Calculated properties

A 2D form of 1T-NbSe2 (2 layers) was studied in LDA, where its work function Φ equals 5.27 eV. In experiments on NbSe2 (P63/mmc), the work function is 5.9 eV. Within AM05, A15 Nb3Ge is found to have an average DOS within approximately ±0.4 eV of the Fermi level of 1.133 states/eV per atom.